compound	symmetry	system	functional	result	measured
LiGe2N3	Imm2, no. 44	-	r2SCAN+rVV10	mass per unit volume 4.94 g/cm3; energy of cohesion 4.50 eV per atom	-
PbGe2Br3Cl3	P1	-	optB86b-vdW	enthalpy of formation -0.9 eV per atom	-
α-NaFeO2-type KBiS2	-	-	HSE06	computed minimum direct band gap 2.46 eV; computed SOC-corrected band gap 1.53 eV	band gap 1.55 eV (powder, diffuse reflectance); KBiS2 (alloy, Fm-3m): band gap 1.23 eV (diffuse reflectance)
Sc4PbCBi	I4mm, no. 107	-	PBEsol	shear modulus G 41 GPa; E 106 GPa	-
Pb6Sn(CO3)7	P63	-	HSE06	computed energy gap 4.1 eV	-
cubic double perovskite Sr2MgMoO6	-	-	r2SCAN	V/N 12 Å³/atom	Sr2MgMoO6 (P-1): volume 12.29 Å³/atom (diffraction)
Pb3Bi2O3	P21/m, no. 11	species: O2	rev-vdW-DF2	negative of the reaction energy for O2 uptake 4.40 eV per molecule; gravimetric O2 uptake in the first step 4.4 %	-
Na4BaBi2Te	P4/mmm, no. 123	-	r2SCAN+rVV10	highest ²⁰⁹Bi NQR frequency 172.7 MHz	-
SiPCl	R3m	-	HSE06	computed energy gap 3.1 eV	-
RbPt2S3	R-3m, no. 166	-	r2SCAN+rVV10	computed Kane energy at the minimum direct band gap 0.28 eV; computed absorption onset offset E_onset − E_g 0.06 eV	-
LiSrH2Br	P4/nmm, no. 129	-	PBEsol	wavenumber of the strongest IR band 631 cm^-1; band strength A of the most intense infrared absorption 2302 km/mol per formula unit; total integrated infrared absorption intensity per unit volume 63.49 km/mol per Å³; relative contribution of the strongest band to the total infrared intensity 40 %; highest Γ-point phonon frequency without LO–TO splitting 1017 cm^-1	-
ordered Zr0.5Ti0.5O2	P2/c, no. 13	-	r2SCAN	magnetization M 0.0 μB/atom	-